{"compound": "SnH7N3O3", "space_group": "#14", "method": "HSE06+D3", "volume [A^3/atom]": 11}
{"compound": "NbIr2", "space_group": "C2/m", "method": "DFT-r2SCAN", "volume [A^3/atom]": 15}
{"compound": "Pd6Se", "space_group": "R-3m", "method": "mBEEF", "volume [A^3/atom]": 15}
{"compound": "RbCrSe2", "space_group": "C2/c", "method": "DFT-PBEsol", "volume [A^3/atom]": 28}
{"compound": "GaTlSTe", "space_group": "#156", "method": "DFT (LDA)", "volume [A^3/atom]": 28}
{"compound": "Ti2ScAs", "space_group": "#63", "method": "r²SCAN+D3(BJ)", "volume [A^3/atom]": 18}
{"compound": "C4H6I2N2Zn", "space_group": "#63", "system": "P = 2 GPa", "experiment": "C4H6I2N2Zn (Cmcm) at ambient pressure: volume 17.37 Å³/atom (220 K, diffraction)", "method": "rVV10", "volume [A^3/atom]": 15}
{"compound": "PdK2O2", "space_group": "#36", "method": "MACE-MPA-0 (machine-learned potential)", "volume [A^3/atom]": 18}
{"compound": "SnTlSbBr6", "space_group": "#149", "method": "rSCAN", "volume [A^3/atom]": 38}
{"compound": "YUO4", "space_group": "I41/amd", "method": "DFT-r2SCAN", "volume [A^3/atom]": 13}
{"compound": "ordered AlGaS0.5Te2.5", "space_group": "#8", "method": "SevenNet-l3i5 (machine-learned potential)", "volume [A^3/atom]": 31}
{"compound": "Cs2Te5", "space_group": "#12", "method": "DFT-HSE06", "volume [A^3/atom]": 44}
{"compound": "CuAgCo4", "space_group": "#38", "method": "HISS", "volume [A^3/atom]": 14}
{"compound": "Ni7PtSi8", "space_group": "#8", "method": "DFT-PBEsol", "volume [A^3/atom]": 12}
{"compound": "TiAl2O5", "space_group": "#58", "system": "(010) plane strained biaxially by +2%", "method": "DFT-r2SCAN", "volume [A^3/atom]": 12}
{"compound": "Co5Fe2", "space_group": "#166", "method": "DFT-PBEsol", "volume [A^3/atom]": 10}
{"compound": "SnZn3Cu12", "space_group": "#123", "system": "P = 4 GPa", "method": "DFT-PBEsol", "volume [A^3/atom]": 12}
{"compound": "Rh5Ta", "space_group": "#65", "system": "(010) plane strained biaxially by +1%", "method": "DFT-HSE06", "volume [A^3/atom]": 14}
{"compound": "Al2PSb", "space_group": "I-42d", "system": "-1.6% uniaxial strain along [100]", "method": "DFT-HSE06", "volume [A^3/atom]": 24}
{"compound": "Mo2MgCaN6", "space_group": "#1", "system": "(010) plane strained biaxially by +2%", "method": "DFT-r2SCAN", "volume [A^3/atom]": 14}
{"compound": "Nb2W9", "space_group": "#12", "method": "DFT-PBEsol", "volume [A^3/atom]": 16}
{"compound": "Hg3STe2", "space_group": "#1", "method": "DFT-PBEsol", "volume [A^3/atom]": 28}
{"compound": "Cu2SiSe4", "space_group": "#121", "system": "(110) plane strained biaxially by +2.4%", "method": "SevenNet-0 (machine-learned potential)", "volume [A^3/atom]": 23}
{"compound": "ScPtCuGa", "space_group": "F-43m", "method": "DFT (LDA)", "volume [A^3/atom]": 15}